Computed values

Q: What does MACE-MPA-0 (machine-learned potential) give for CaCdO2 in P3121?
A: The cell volume per atom is 16.9 Å³ per atom.

Q: What does LDA give for rhombohedral CsCl3 in R-3m?
A: The cell volume per atom is 28.0 Å³ per atom.

Q: What does LDA give for trigonal ZrMoGeS6 in P3m1?
A: The cell volume per atom is 18.2 Å³ per atom.

Task: estimate the r2SCAN result for SrCdO2 in P4/mmm.
Answer: cell volume per atom 15.1 Å³ per atom

Task: estimate the r2SCAN result for trigonal InAl2NAs2 in P3m1 ((0001) plane strained biaxially by +1.5%).
Answer: cell volume per atom 20.6 Å³ per atom

Task: estimate the PET-MAD-S 1.6 (machine-learned potential) result for orthorhombic dimagnesium silicate in Fddd.
Answer: cell volume per atom 10.4 Å³ per atom
Experimentally, Mg2SiO4 (Pnma) has a volume of 10.34 Å³/atom (296 K, diffraction).

Q: What does r2SCAN give for cubic RuCoGaGe in F-43m?
A: The cell volume per atom is 12.7 Å³ per atom.

Task: estimate the PET-MAD-S 1.6 (machine-learned potential) result for SbGa3N2As2 in P3m1 (remark: doubtful: this method may have relaxed the cell to another structure than the given one).
Answer: cell volume per atom 18.2 Å³ per atom

Task: estimate the OFR2 result for TaNb2Au6 in R-3m (at 2 GPa).
Answer: cell volume per atom 16.7 Å³ per atom

Task: estimate the optB88-vdW result for NbRuIrCo in Pmmm (at 1.5 GPa).
Answer: cell volume per atom 14.0 Å³ per atom

Q: What does HSE06 give for rhombohedral Y2PtTe in R-3m?
A: The cell volume per atom is 27.0 Å³ per atom.

Task: estimate the WC result for cubic ScMoV4 in F-43m.
Answer: cell volume per atom 14.9 Å³ per atom

Task: estimate the PBEsol result for tetragonal Au2CuSbSe4 in I-42m (under an applied pressure of 2 GPa).
Answer: cell volume per atom 24.2 Å³ per atom

Q: What does PBEsol give for monoclinic CsAuO2 in C2/m?
A: The cell volume per atom is 20.2 Å³ per atom.

Q: What does MS0 give for CsI in P63/mmc?
A: The cell volume per atom is 74.3 Å³ per atom.
As measured, CsI (Pm-3m) has a volume of 47.62 Å³/atom (diffraction).

Task: estimate the r2SCAN result for orthorhombic BaYAuTe3 in Cmcm.
Answer: cell volume per atom 32.3 Å³ per atom